Calculated properties

delta-molybdenum mononitride in P6_3mc, no. 186, +1.5% biaxial strain in (0001), no Poisson relaxation
functional: GGA-PBE
density of states within about 0.4 eV of the Fermi level: 0.402 states/eV per atom
energy relative to the unstrained cell: 9.324 meV/atom
mean in-plane stress, positive in tension: 9.987 GPa

rutile (titanium dioxide), +1.5% biaxial strain in (001), no Poisson relaxation
functional: GGA-PBE
lowest optical phonon at the zone centre (negative if imaginary): -158.4 cm⁻¹

HfO6Pb2Ti in Pmm2, no. 25, -3% biaxial strain in (001), no Poisson relaxation
functional: SevenNet-l3i5 (machine-learned potential)
energy relative to the unstrained cell: 27.21 meV/atom
mean in-plane stress, positive in tension: -11.16 GPa

CsCl-type MgRh in Pm-3m, no. 221
functional: AM05
remark: doubtful
density of states within about 0.2 eV of the Fermi level: 0.637 states/eV per atom

N4Nb2TaZr in P3m1, no. 156, biaxially strained by +1.2% in the (0001) plane
functional: GGA-PBE
density of states within about 0.2 eV of the Fermi level: 0.232 states/eV per atom

cobalt disilicide in P6/mmm, no. 191
functional: r²SCAN
density of states within about 0.2 eV of the Fermi level: 0.895 states/eV per atom
spin polarisation near the Fermi level: -61.92 %

Bi2O3 in Pn-3m
functional: TPSS
volume: 17.0 Å³/atom
experiment: volume = 16.19 Å³/atom (diffraction)

InB3P2Sb2 in R3m
functional: SevenNet-0 (machine-learned potential)
shear modulus (Hill average): 27.80 GPa
Young's modulus (Hill average): 75.35 GPa
elastic constant C11: 122.1 GPa
elastic constant C12: 58.44 GPa
elastic constant C13: 63.40 GPa
elastic constant C33: 180.9 GPa

ClF2Rb in R-3m, no. 166
functional: GGA-PBEsol
remark: doubtful
electron effective mass: 2.60 m_e

Pt4S3Se3Te2 in Pm, no. 6, -0.8% uniaxial deformation along [010]
functional: r²SCAN
density of states within about 0.4 eV of the Fermi level: 0.185 states/eV per atom

Sc in Im-3m
functional: MACE-MPA-0 (machine-learned potential)
elastic constant C11: 28.52 GPa
elastic constant C12: 51.78 GPa
elastic constant C44: 19.26 GPa

Li3S2Se in P4/mmm, no. 123
functional: PW91
calculated band gap: 0.00 eV

SSe3Sn2 in P-3m1, no. 164, +2% uniaxial deformation along [1-100]
functional: HSE06@PBE
calculated smallest direct gap: 1.462 eV

CoPt in Pm-3m, no. 221
functional: GGA-PBEsol
density: 16.10 g/cm³
mean distance to the nearest neighbour: 2.572 Å
lattice constant a: 2.970 Å
shortest distance from Pt to another atom: 2.572 Å
experiment: CoPt (P4/mmm): density = 15.5 g/cm³ (permanent magnet grade)

Cd2O6SnTi in R3, no. 146, biaxially strained by +0.8% in the (0001) plane
functional: r²SCAN
calculated band gap: 2.72 eV

Fe2ReSi2Y in Cmmm, no. 65, using the YReRu2Si2 cell parameters
functional: GGA-PBE
remark: doubtful
magnetic moment: 0.57 μB/atom